Simulation summary

## Cu2Mn2AsPb (P4mm)
PW91 results
net moment: 1.3 μB/atom

## Sc2AlN3 (C2/m)
PET-OMAD-S (machine-learned potential) results
remark: without LO-TO splitting
top optical phonon: 744 cm-1

## chalcopyrite zinc germanium diarsenide (No. 122)
LDA results
volume: 22 Å³/atom
experiment: volume 22.40 Å³/atom (diffraction)

## CdZrCSe (No. 156), under uniaxial strain of +2% in the [0001] direction, other dimensions fixed
PBE results
remark: without LO-TO splitting
top optical phonon: 728 cm-1